{"compound": "FeLa", "space_group": "R-3m", "method": "GGA-PBEsol", "mean atomic volume [Å^3/atom]": 24}
{"compound": "C4N2H12Br", "space_group": "P21/c", "experiment": "volume 9.16 Å³/atom (100 K, diffraction)", "method": "MACE-MPA-0 (machine-learned potential)", "mean atomic volume [Å^3/atom]": 10}
{"compound": "CuNaKS2", "space_group": "Cmc21", "method": "r²SCAN", "mean atomic volume [Å^3/atom]": 22}
{"compound": "Ga2Ru4ScHf5", "space_group": "I4/mmm", "method": "GGA-PBEsol", "mean atomic volume [Å^3/atom]": 17}
{"compound": "ordered Hf0.5Ti0.5S0.5Se1.5", "space_group": "C2/m", "method": "rVV10", "mean atomic volume [Å^3/atom]": 23}
{"compound": "PrAlO3", "space_group": "Pm-3m", "experiment": "PrAlO3 (R-3c): volume 10.78 Å³/atom (diffraction)", "method": "GGA-PBEsol", "mean atomic volume [Å^3/atom]": 10}
{"compound": "Rh2DySi2", "space_group": "I4/mmm", "method": "PET-OMat-S (machine-learned potential)", "mean atomic volume [Å^3/atom]": 16}
{"compound": "Na2Li2HfO4", "space_group": "C2/m", "method": "SevenNet-l3i5+D3(BJ) (machine-learned potential)", "mean atomic volume [Å^3/atom]": 12}
{"compound": "Bi3Cd2Sr4Sb", "space_group": "Cm", "method": "HSE", "mean atomic volume [Å^3/atom]": 35}
{"compound": "AlIr2W", "space_group": "P4/mmm", "method": "r²SCAN", "mean atomic volume [Å^3/atom]": 14}
{"compound": "Cr8W", "space_group": "I4/mmm", "method": "GGA-PBEsol", "mean atomic volume [Å^3/atom]": 12}
{"compound": "NiSrGe2", "space_group": "Cmcm", "method": "r²SCAN", "mean atomic volume [Å^3/atom]": 20}